GaInAlAsP2 (C2221) | PBEsol | volume: 22.6 Å³ per atom
HfRu4Pt (F-43m) | HSE06 | formation energy: 0.00 eV per atom
SnAg2Cu (I4/mmm) | optB88-vdW | computed band gap: 0.00 eV
Sn2CaSrTeS3 (Pm) | r2SCAN | formation energy: -1.29 eV per atom
Cs2SrCdCl6 (Fm-3m) | HSE06 (remark: without LO-TO splitting) | highest zone-center phonon frequency: 275 cm⁻¹
Bi6Cd4O13 (Amm2) | PBEsol | bulk modulus: 69 GPa
SrCaSnO4 (Pmc21) | PBEsol | formation energy: -2.51 eV per atom
PbRhMnTi (F-43m) | HSE06 | longitudinal speed of sound in a polycrystal: 5.318 km/s | transverse speed of sound in a polycrystal: 2.959 km/s | elastic Debye temperature: 395.4 K
In2Rh (P4/mmm) | PBEsol+DMFT | largest lasting moment of a d shell in the paramagnet: 0.050 μB | largest instantaneous moment of a d shell: 1.140 μB | mass enhancement of the quasiparticles: 1.062
ZrTe (P4/nmm) | PBEsol | computed band gap: 0.00 eV
AlNaAsH (P63mc) | r2SCAN (remark: without LO-TO splitting) | highest zone-center phonon frequency: 1675 cm⁻¹
Mo2SiGe3 (Cm) | SCAN (remark: doubtful: it includes the strain energy of another functional's geometry) | formation energy: -0.25 eV per atom
MnMgP (P4/nmm) | MACE-MPA-0 (machine-learned potential) | formation energy: -0.55 eV per atom
Hf2Te2Se5S3 (P1) | HSE06+D3(BJ) | computed band gap: 1.16 eV
Ti3Zr3Ge2As (P-62m), under biaxial strain of +2% in the (0001) plane, other dimensions fixed | PET-MAD-S 1.6 (machine-learned potential) (remark: without LO-TO splitting) | highest zone-center phonon frequency: 272 cm⁻¹
Lu2PbCl2 (R-3m) | r2SCAN+D3(BJ) | volume: 27.2 Å³ per atom
Na2In2S3Se (C2) | PBEsol | static dielectric constant: 8.2
Ga2PN (Pmc21) | evGW0@r2SCAN | computed band gap: 1.25 eV
CdSrH2O2F2 (Pm) | r2SCAN | static dielectric constant: 7.7
orthorhombic CdP2, (001)-plane biaxial strain: +2.4% | HSE06 | longest distance from P to its first shell of neighbours: 2.212 Å | strain normal to the (001) plane: -2.224 %
TaCo2Al (Fm-3m) | WC | volume: 12.9 Å³ per atom
InSb-I, ε_[001] = -1.2%, uniaxial | BEEF-vdW | volume: 37.3 Å³ per atom [observed: unstrained InSb (F-43m): volume 34.12 Å³/atom (diffraction)]
Mg2Si2GeO8 (C2) | r2SCAN+D3(BJ)-ATM | volume: 9.3 Å³ per atom
AgPdZn3 (C2/c) | BLYP (remark: doubtful: it includes the strain energy of another functional's geometry) | formation energy: -0.13 eV per atom